Computed values

Q: What does optB86b-vdW give for ScTe [P63/mmc] (+1.6% biaxial strain in the (0001) plane)?
A: The mean atomic volume is 25 A^3/atom.
In experiments on unstrained ScTe (P63/mmc), the volume is 24.71 Å³/atom (293 K, diffraction).

Q: What does CAM-B3LYP give for Cd5ZnSe4Te2 [Cm, No. 8]?
A: The mean atomic volume is 30 A^3/atom.